Simulation summary

LDA gives monoclinic ordered MoTe$_{0.5}$S$_{1.5}$ (Cm, no. 8) a calculated smallest direct gap of 1.258 eV.
optB88-vdW gives a (110)-oriented film of copper (Cu) (approx. thickness 9 Å, Au instead of the outermost Cu) (remark: doubtful) a density of states within about 0.2 eV of the Fermi level of 0.282 states/eV per atom.
HSE06@PBE gives the (11-20) surface of SnGe2SeTe2 (P3m1) (8.4 Å film) an electron affinity of 3.92 eV.
SevenNet-0 (machine-learned potential) predicts that rock-salt lead(II) selenide (Fm-3m, no. 225) has a volume of 30.1 Å³/atom. Experiment gives it a volume of 28.67 Å³/atom (298 K, diffraction).